At the r2SCAN+rVV10 level, a (11-20) slab of Zn<sub>2</sub>CaAs<sub>2</sub> (P-3m1) shows a semilocal ionisation energy of 4.10 eV and a semilocal electron affinity of 3.15 eV.

According to r2SCAN+D3, a (110) slab of sphalerite (zinc sulfide) has a semilocal ionisation energy of 6.30 eV and a semilocal electron affinity of 3.53 eV. In experiments on it, the ionisation energy is 7.5 eV ((110) face, photoemission) and the electron affinity is 3.8 eV ((110) face, photoemission ionisation energy minus band gap).

At the r2SCAN+rVV10 level, a (011) slab of Bi<sub>3</sub>CaO<sub>6</sub> (C2/c) (atoms: as cut) shows a semilocal ionisation energy of 5.94 eV and a semilocal electron affinity of 4.57 eV.

At the r2SCAN+rVV10 level, a (001) slab of Al<sub>3</sub>Ba<sub>3</sub>N<sub>5</sub> (P-1) shows a semilocal ionisation energy of 3.51 eV and a semilocal electron affinity of 1.44 eV.

According to DFT-r2SCAN, a (001) slab of Ba<sub>2</sub>SeO<sub>5</sub> (Pnma) (remark: the crystal distorts in a learned potential) has a semilocal ionisation energy of 5.75 eV and a semilocal electron affinity of 2.31 eV.

According to r2SCAN+rVV10, a (110) slab of Zn<sub>2</sub>BaO<sub>3</sub> (Cmc2<sub>1</sub>) (remark: about 0.8 eV more on a face of like energy) has a semilocal ionisation energy of 4.15 eV and a semilocal electron affinity of 1.77 eV.

According to r2SCAN+rVV10, a (11-20) slab of layered lithium niobite has a semilocal ionisation energy of 3.37 eV and a semilocal electron affinity of 1.52 eV.

According to r2SCAN+rVV10, the (110) surface of zinc-blende GaAs (F-43m) (atoms: as cut, against: water) has a semilocal ionisation energy of 5.03 eV and a semilocal electron affinity of 3.99 eV. Experiment gives it an ionisation energy of 5.47 eV ((110) face) and an electron affinity of 4.07 eV (single crystal, (110) face, photoelectric threshold minus gap).

At the r2SCAN+rVV10 level, the (010) surface of Ca3TeO6 (P21/c) shows a semilocal ionisation energy of 6.99 eV and a semilocal electron affinity of 2.55 eV.

According to r2SCAN+rVV10, a (0001) slab of GaLaSe<sub>2</sub> (R-3m) has a semilocal ionisation energy of 4.63 eV and a semilocal electron affinity of 3.44 eV.